DFT results

KAg2VO4 [I-42m] was studied in r²SCAN, where its theoretical band gap equals 1.55 eV.
In experiments on SmNbO4 (monoclinic fergusonite, C2/c), the band gap is 4.95 eV (powder, UV-vis diffuse reflectance). SmNbO4 [P2/c] was studied in r²SCAN (remark: 4f levels left out), where its theoretical band gap equals 3.87 eV.
Experiment gives TiSn2O4 (P42/mbc) a band gap of 1.5 eV (powder, surface photovoltage spectroscopy). Within HSE, TiSn2O4 [P42/mbc] is found to have a theoretical band gap of 1.95 eV.
Within HSE, Bi2BrCl [Cm] is found to have a theoretical band gap of 1.11 eV.
Within r2SCAN+rVV10, NiZrSe2 [P21/m] (without spin polarization) is found to have a theoretical band gap of 0.00 eV.
K3TaTe2Se2 [Fmm2] was studied in r2SCAN+rVV10, where its theoretical band gap equals 1.79 eV.
When Rh2S3 (orthorhombic, Pbcn) is measured, the band gap is 0.8 eV (thermal gap). Rh2S3 [R-3] was studied in r²SCAN, where its theoretical band gap equals 0.23 eV.
Within r²SCAN, Na3PO4 [I-42m] is found to have a theoretical band gap of 4.67 eV.
HfSnO4 [Pnc2] was studied in HSE, where its theoretical band gap equals 4.84 eV.
Ca3MgPt2 [P21/m] was studied in r2SCAN+rVV10, where its theoretical band gap equals 0.00 eV.
Tl9SbTe3S3 [P1] was studied in r2SCAN+rVV10, where its theoretical band gap equals 0.78 eV.
SnPO3F [P21/c] was studied in HSE, where its theoretical band gap equals 4.45 eV.